{"compound": "Zr2EuCaO6", "space_group": "Pmc2_1", "method": "DFT-r2SCAN", "density [g/cm³]": 5.87, "energy above competing phases [meV/atom]": 4, "cohesive energy [eV/atom]": 6.85}
{"compound": "SnLiF3", "space_group": "R3m", "method": "DFT-r2SCAN", "net moment [μB per atom]": 0.00}
{"compound": "NaRb3O", "space_group": "P6_3/mmc", "method": "DFT-r2SCAN", "energy of formation [eV per atom]": -0.64}
{"compound": "Sr2YRuO6", "space_group": "P1", "method": "DFT-r2SCAN", "net moment [μB per atom]": 0.00}
{"compound": "BaBiAuO2", "space_group": "P21/m", "method": "r2SCAN+rVV10", "calculated band gap [eV]": 2.04}
{"compound": "CrNiY2O6", "space_group": "P2_1/c", "method": "r2SCAN+U", "energy of formation [eV per atom]": -2.88}
{"compound": "orthorhombic strontium hafnate", "space_group": "Pnma", "method": "DD-r2SCANH with spin-orbit coupling", "calculated band gap [eV]": 6.85, "measured": "SrHfO3 (Pnma): band gap = 6.1 eV (film, spectroscopic ellipsometry)"}
{"compound": "Ta2MgS4", "space_group": "Pnnm", "method": "DFT-r2SCAN", "shear modulus [GPa]": 64, "Young's modulus [GPa]": 158}
{"compound": "CoAsTe", "space_group": "Pbca", "method": "DFT-r2SCAN", "volume [Å³ per atom]": 18.2}
{"compound": "CsAgCd3Te4", "space_group": "C222", "method": "DFT-HSE06", "calculated least direct gap [eV]": 1.86}
{"compound": "La3CO2I3", "space_group": "P-1", "method": "r2SCAN+rVV10", "volume [Å³ per atom]": 27.5}
{"compound": "SiAsTe3", "space_group": "P2/m", "method": "DFT-HSE06", "calculated band gap [eV]": 1.51}
{"compound": "SnPtTe", "space_group": "Pmn2_1", "method": "r2SCAN+rVV10", "net moment [μB per atom]": 0.00}
{"compound": "CuBiCl4", "space_group": "I4_1/a", "method": "DFT-r2SCAN", "energy of formation [eV per atom]": -0.95}
{"compound": "GaMoO3", "space_group": "R-3", "method": "DFT-r2SCAN", "density [g/cm³]": 6.78, "energy above competing phases [meV/atom]": 87, "cohesive energy [eV/atom]": 5.31}
{"compound": "thallium(I) fluoride", "space_group": "Cmcm", "method": "DFT-PBE", "calculated least direct gap [eV]": 2.95}
{"compound": "BeCo2B2", "space_group": "Immm", "method": "DFT-PBE", "net moment [μB per atom]": 0.00}
{"compound": "Ca2SbSeI5", "space_group": "C2/m", "method": "r2SCAN+rVV10", "volume [Å³ per atom]": 38.2}
{"compound": "Ir2CoFe3Si2", "space_group": "P-4m2", "method": "DFT-r2SCAN", "net moment [μB per atom]": 1.37}
{"compound": "RhScB", "space_group": "P-62m", "method": "DFT-PBE", "volume [Å³ per atom]": 13.0}
{"compound": "ReCrAg2O6", "space_group": "R-3", "method": "r2SCAN+U", "density [g/cm³]": 8.21, "energy above competing phases [meV/atom]": 155}
{"compound": "α-lanthanum dicarbide", "method": "DFT-r2SCAN", "density [g/cm³]": 5.26, "energy above competing phases [meV/atom]": -16, "cohesive energy [eV/atom]": 6.71, "states at Fermi level [per eV per atom]": 0.33, "measured": "density = 5.35 g/cm³ (α, tetragonal, X-ray)"}
{"compound": "Co5Si2B", "space_group": "I4/mcm", "method": "DFT-PBE", "volume [Å³ per atom]": 10.1}
{"compound": "WNi2Zn", "space_group": "Fm-3m", "method": "DFT-r2SCAN", "volume [Å³ per atom]": 12.4}